Q: What does MS-PBEl give for PtSbS in P2<sub>1</sub>3, No. 198 (at p = 4 GPa)?
A: The theoretical E<sub>gap</sub> is 0.00 eV.
In experiments on PtSbS (P213) at ambient pressure, the band gap is 0 eV (a metal, no gap).

Task: estimate the HSE06 result for AuPd<sub>3</sub> in Cmmm, No. 65.
Answer: cell volume per atom 15.6 Å^3/atom

Task: estimate the r²SCAN result for Hf<sub>3</sub>NbN<sub>4</sub> in C2/c, No. 15.
Answer: theoretical E<sub>gap</sub> 0.00 eV

Task: estimate the mBEEF result for TiCu<sub>3</sub> in Pm-3m, No. 221.
Answer: cell volume per atom 13.0 Å^3/atom

Task: estimate the SevenNet-l3i5 (machine-learned potential) result for Sc<sub>5</sub>Co<sub>4</sub>Ga in P4/mmm, No. 123 (under uniaxial strain of +1.6% in the [100] direction).
Answer: strain energy 1.215 meV/atom and uniaxial stress (tension positive) 1.492 GPa

Task: estimate the PBEsol result for Ag2HgSnSe4 in Pmn21 (+1% uniaxial strain along [001]).
Answer: strain energy 0.497 meV/atom and uniaxial stress (tension positive) 0.588 GPa

Q: What does HSE06 give for cubic Laves phase YCo<sub>2</sub>?
A: The average DOS within approximately ±0.2 eV of the Fermi level is 0.374 states/eV per atom, the spin polarization around the Fermi energy is -46.05 % and the highest spin moment of any atom is 1.476 Bohr magnetons.

Q: What does TM give for HfTi2Te6 in P-31m (+2.4% biaxial strain in the (0001) plane, other dimensions held)?
A: The theoretical E<sub>gap</sub> is 0.00 eV.

Q: What does PBEsol give for CaCd<sub>5</sub>Se<sub>6</sub> in C2/m, No. 12?
A: The enthalpy of formation is -0.72 eV/atom.

Q: What does HSE06 give for Sn<sub>3</sub>AsO<sub>4</sub>F<sub>3</sub> in R3, No. 146?
A: The cell parameter a is 12.37 Å, the unit cell dimension c is 4.794 Å, the ρ<sub>calc</sub> is 4.327 g/cc and the mean nearest-neighbour (NN) spacing is 1.908 Å.

Task: estimate the PBEsol result for CrCo<sub>2</sub>CuN in P4/mmm, No. 123.
Answer: lowest zone-center optical phonon frequency (negative if imaginary) 114.8 cm^-1

Task: estimate the PET-OMat-S (machine-learned potential) result for MnCo<sub>4</sub>Al<sub>5</sub> in P4/mmm, No. 123.
Answer: cell volume per atom 11.9 Å^3/atom

Q: What does rSCAN give for TlGeP in P3m1, No. 156?
A: The 589 nm reflectivity is 41.59 %, the refractive index n (λ = 589 nm) is 3.594, the absorption index k at 589 nm is 1.873, the refractive index n (λ = 193 nm) is 1.138 and the absorption index k at 193 nm is 2.420.

Task: estimate the SOGGA result for Hg<sub>4</sub>Zn<sub>2</sub>S<sub>3</sub>Te<sub>3</sub> in P3m1, No. 156 (remark: without LO-TO splitting).
Answer: highest Γ-point phonon frequency 314 cm^-1

Task: estimate the rev-vdW-DF2 result for WReS4 in P-3m1.
Answer: enthalpy of formation -0.68 eV/atom

Task: estimate the r²SCAN result for TiMn<sub>2</sub>Fe<sub>5</sub> in I4/mmm, No. 139 (at p = 10 GPa) (remark: doubtful).
Answer: average DOS within approximately ±0.2 eV of the Fermi level 0.738 states/eV per atom, spin polarization around the Fermi energy 9.02 %, highest spin moment of any atom 2.575 Bohr magnetons and orbital moment of the most magnetic element 0.047 Bohr magnetons

Q: What does HSE06 give for Mg5S4Te in I-4?
A: The absorption edge at α = 10 μm⁻¹ is 4.662 eV, the 589 nm reflectivity is 13.04 %, the refractive index n (λ = 589 nm) is 2.131, the absorption index k at 589 nm is 0.000, the refractive index n (λ = 193 nm) is 2.868 and the absorption index k at 193 nm is 1.494.

Q: What does TASK give for TiAl3-type Pd<sub>3</sub>In (under uniaxial strain of -3% in the [100] direction)?
A: The average DOS within approximately ±0.2 eV of the Fermi level is 0.369 states/eV per atom and the mean Fermi speed is 7.227 10⁵ m/s.

Task: estimate the r²SCAN result for Ca<sub>2</sub>TiRh<sub>3</sub> in R-3m, No. 166.
Answer: cell volume per atom 18.3 Å^3/atom

Task: estimate the sX-LDA result for AgNCO in P-1 (remark: doubtful: it includes the strain energy of another functional's geometry).
Answer: E − E(Cmcm ordering) 34.10 meV/atom

Q: What does PBEsol give for Ta7Fe in Im-3m?
A: The B<sub>0</sub> is 212 GPa.

Task: estimate the MS-B86bl result for Cu<sub>4</sub>S<sub>3</sub> in I4<sub>1</sub>/amd, No. 141 (remark: doubtful: the average over energy may be far from the value at the Fermi level itself, and can even change the other way).
Answer: average DOS within approximately ±0.4 eV of the Fermi level 0.416 states/eV per atom

Task: estimate the HSE06 result for YGaI<sub>2</sub>Cl<sub>2</sub> in P-1, No. 2 (biaxial ε<sub>∥</sub> = +2%, (001) plane) (remark: doubtful).
Answer: hole effective mass (harmonic mean over directions) 0.812 m_e

Task: estimate the SCAN result for HgSc4As4Se in R3m.
Answer: hole effective mass (harmonic mean over directions) 0.604 m_e